Computed values

LAK predicts that Nb2MoGe2Si4 (C2) (at 6 GPa) has a D(E) averaged from about 0.2 eV below to about 0.2 eV above E_F of 0.300 states/eV per atom.
HSE06 hybrid DFT gives RuPt (Pmma) (with the lattice vectors of FePt) a D(E) averaged from about 0.4 eV below to about 0.4 eV above E_F of 1.125 states/eV per atom.
r2SCAN+D3(BJ)-ATM predicts that orthorhombic strontium stannate (Pnma) has a volume per atom of 13.2 Å³ per atom. In the lab, it shows a volume of 13.13 Å³/atom (diffraction).
r2SCAN+rVV10 gives SnTe₃ (Cmcm) a D_calc of 6.543 g/cm³, a mean nearest-neighbor separation of 3.077 Å, an a-axis lattice constant of 4.351 Å, a unit-cell parameter b of 26.88 Å, a lattice constant c of 4.354 Å and a minimum nearest-neighbour distance for Sn of 3.074 Å.
r2SCAN+rVV10 predicts that CrRu₂Rh₆ (C2/m) (+1.2% isotropic strain within the (001) plane) has a D(E) averaged from about 0.2 eV below to about 0.2 eV above E_F of 1.071 states/eV per atom, an E_strained − E_unstrained of 7.060 meV per atom and a ⟨σ_∥⟩ (tension positive) of 6.794 GPa.
DFT (PBEsol) gives Zr₃Pt₂Si₄ (C2/m) (+0.75% isotropic strain within the (010) plane) a volume per atom of 16.6 Å³ per atom.
HISS+SOC gives ZrIrSi (P6̄2m) a calculated electronic band gap of 0.00 eV. In the lab, ZrIrSi (Pnma) shows a band gap of 0 eV (a metal, no gap).
SCAN predicts that ScAlO3 perovskite (Pnma) (remark: doubtful: it includes the strain energy of another functional's geometry) has a ΔH_f of -3.67 eV/atom.
rVV10 gives C₆H₆N₄O₂ (P1̄) (-3% isotropic strain within the (001) plane) (remark: doubtful) an electron effective mass of 2.20 m0.
r2SCAN+rVV10 predicts that ordered Ge₀.₈₇₅Si₀.₁₂₅C (R3m) (under 1.5 GPa) has an a-axis lattice constant of 2.967 Å, a lattice constant c of 76.39 Å, a D_calc of 5.410 g/cm³, a mean nearest-neighbor separation of 1.907 Å, a shortest Ge nearest-neighbour distance of 1.877 Å and a maximum first-shell Ge–neighbour separation r_max of 2.967 Å.
r2SCAN meta-GGA gives ordered InAs₀.₂₅Sb₀.₇₅ (Pmm2) an a-axis lattice constant of 4.556 Å, a unit-cell parameter b of 9.134 Å, a lattice constant c of 6.438 Å, a D_calc of 5.574 g/cm³ and a mean nearest-neighbor separation of 2.748 Å.
rev-vdW-DF2 predicts that V2S5 (P21/m) (+1% uniaxial strain along [010]) has a volume per atom of 20.0 Å³ per atom.
DFT (PBEsol) gives Y₂CoMoO₆ (R3̄) (remark: not the ground state) a ΔH_f of -2.43 eV/atom.
PET-OMat-S (machine-learned potential) predicts that TiMn₄Mo₅ (P4/mmm) has an elastic tensor component C44 of 74.62 GPa, a Poisson's ratio (Voigt–Reuss–Hill average) of 0.352, a v_L (polycrystal) of 5.511 km/s, a transverse acoustic velocity v_T in polycrystalline form of 2.631 km/s and an elastic Debye temperature θ_D of 366.8 K.
SevenNet-l3i5 (machine-learned potential) predicts that Cr6AlP (Pm-3) has a volume per atom of 11.6 Å³ per atom.
r2SCAN meta-GGA predicts that anatase (titania) (-1% isotropic strain within the (001) plane) has an E_strained − E_unstrained of 2.333 meV per atom and a ⟨σ_∥⟩ (tension positive) of -3.107 GPa.
PBEsol+DMFT gives MnNiGa₄ (P4/mmm) (with the lattice vectors of MnNiSi₄) a largest screened d-shell local moment in the paramagnetic phase of 1.766 Bohr magnetons and an instantaneous d-shell moment (maximum over sites) of 2.466 Bohr magnetons.
PET-OMat-S (machine-learned potential) gives Ni₇Ag (Fm3̄m) (remark: without LO-TO splitting) a highest Γ-point phonon frequency of 311 cm⁻¹.
r2SCAN+D3(BJ) predicts that CdSn3O4 (I4mm) (at 2 GPa) has a volume per atom of 15.8 Å³ per atom.
HSE12s gives C₁₅H₇Cl₂N₄O₂ (P2₁/c) (under 0.5 GPa) a calculated electronic band gap of 0.48 eV.
DFT (PBEsol) gives TaZnAl₂ (I4/mmm) a D(E) averaged from about 0.2 eV below to about 0.2 eV above E_F of 0.402 states/eV per atom, a Fermi-surface average of v_F of 4.786 10⁵ m/s, a Voigt–Reuss–Hill shear modulus of 90.55 GPa, an E_VRH of 223.5 GPa, an elastic tensor component C11 of 214.8 GPa and an elastic tensor component C12 of 142.1 GPa.
DFT (PBEsol) predicts that V₃As₂ (P4/m) has an a-axis lattice constant of 9.318 Å, a lattice constant c of 3.250 Å, a D_calc of 7.125 g/cm³, a mean nearest-neighbor separation of 2.451 Å, a shortest As nearest-neighbour distance of 2.404 Å and a maximum first-shell As–neighbour separation r_max of 2.694 Å. In the lab, it shows a = 9.413, c = 3.336 Å (single crystal, X-ray diffraction).
SevenNet-l3i5 (machine-learned potential) gives Ba₃Tb₂O₅Cl₂ (I4/mmm) (+2.4% isotropic strain within the (110) plane) an E_strained − E_unstrained of 8.644 meV per atom and a ⟨σ_∥⟩ (tension positive) of 2.562 GPa.
r2SCAN+SOC predicts that Rh₂Ga₂Sn (P3̄m1) has a ΔH_f of -0.47 eV/atom.